- PbGe in F-43m, (110) surface, 4.6 Å film: AM05 electron affinity χ 3.8 eV
- HfSSe in P3m1, two-dimensional crystal, number of layers: 2: DFT-HSE06 (remark: doubtful) electron affinity χ 4.9 eV
- Li2O in Fm-3m, (110) surface, 13.1 Å film: vdW-DF-cx electron affinity χ 1.1 eV
- Sr2HfZrO6(100) slab in I4/m, 8.7-Å-thick slab: DFT-PBE electron affinity χ 2.2 eV
- MgCdZnO3(11-20) slab in P3m1, 8.4-Å-thick slab: HSE06@PBE electron affinity χ 4.2 eV
- TiSTe, neutral Te on the Ti site (Te_Ti) in a sheet, supercell of 36 atoms at an in-plane biaxial strain of +3%: HSE03 (remark: doubtful) electron affinity χ 4.8 eV
- PbSbO2Br(100) slab in I4mm, 7.9-Å-thick slab: HSE06@PBE electron affinity χ 3.3 eV
- tetragonal SiS2(110) slab in I-42d, 11.7-Å-thick slab: DFT (LDA) electron affinity χ 4.5 eV
- MgZnO2(11-20) slab in P3m1, 9.8-Å-thick slab: BLYP electron affinity χ 3.3 eV
- PdSeS(100) slab in P2_12_12_1, 8.4-Å-thick slab: DFT-HSE06 (remark: doubtful: the step to a band edge, which was taken from another method's bands, may not hold here) electron affinity χ 5.3 eV
- villiaumite (NaF), (001) surface, 4.7-Å-thick slab: DFT-PBEsol electron affinity χ 1.1 eV
- rutile HfO2 in P42/mnm, (100) surface, 4.9 Å film: DFT-PBE electron affinity χ 3.4 eV; vs expt.: HfO2 (phase not stated): electron affinity = 2.5 eV
- Bi2Se2Te, two-dimensional crystal: PBE0@PBE electron affinity χ 4.4 eV
- CaGaGeH(11-20) slab in P3m1, 4.2-Å-thick slab: HSE06@PBE electron affinity χ 3.2 eV
- GaS, As substitutional on S (As_S) in a sheet, doped with 12.5% arsenic, biaxially strained in-plane by +1.2%: DFT-PBE electron affinity χ 5.7 eV
- Al2PAs(11-20) slab in R3m, 9.9-Å-thick slab: PBE+D3(BJ) electron affinity χ 4.7 eV
- As4S3Se3 in Cm, two-dimensional crystal, number of layers: 1: PBE+D3(BJ) electron affinity χ 4.4 eV
- MgO, (001) film, about 8 Å thick, with Zn for the outermost Mg: DFT (LDA) electron affinity χ 3.8 eV
- Mg2H2O3 in P-3m1, two-dimensional crystal, number of layers: 2: HSE06@PBE electron affinity χ 0.8 eV
- AlB3P4, two-dimensional crystal: DFT-r2SCAN electron affinity χ 3.7 eV
- hexagonal InN(10-10) slab, 6.1-Å-thick slab: DFT-PBEsol electron affinity χ 4.6 eV; vs expt.: InN (P63mc): electron affinity = 5.7 eV
- SnGeO4 in I41md, (110) surface, 7.0 Å film: DFT-PBE electron affinity χ 6.3 eV
- Sn2GeSeTe2(11-20) slab in P3m1, 8.5-Å-thick slab: SCAN electron affinity χ 4.0 eV
- MgZn2Te3(100) slab in Imm2, 8.7-Å-thick slab: DFT-r2SCAN electron affinity χ 3.1 eV
- low quartz (SiO2), (0001) surface, 7.3-Å-thick slab: HSE06@PBE electron affinity χ 4.3 eV; vs expt.: SiO2 (amorphous): electron affinity = 0.9 eV (300 K, approximate)
- CsGaS2-mC16 in C2/c, (001) surface, 5.5 Å film: DFT-PBE electron affinity χ 2.2 eV
- Mo2TeSSe2, two-dimensional crystal: DFT-PBEsol electron affinity χ 3.7 eV
- ferruccite (NaBF4) in Cmcm, (001) surface, 13.7-Å-thick slab: HSE06@PBE electron affinity χ 1.0 eV
- CdHg4Te5(100) slab in I-4m2, 9.4-Å-thick slab: DFT-PBE electron affinity χ 4.4 eV
- zinc-blende CdTe in F-43m, (110) surface, 4.6 Å film: DFT-r2SCAN electron affinity χ 3.2 eV; vs expt.: CdTe (zinc blende, F-43m): electron affinity = 4.28 eV (300 K)
- Li3As(11-20) slab in P6/mmm, 4.5-Å-thick slab: r2SCAN+D3(BJ) electron affinity χ 2.1 eV
- α-GeSe in Pnma, two-dimensional crystal, number of layers: 3: DFT-PBE electron affinity χ 3.5 eV; vs expt.: GeSe (Pnma): electron affinity = 4.27 eV (ionisation energy less the band gap)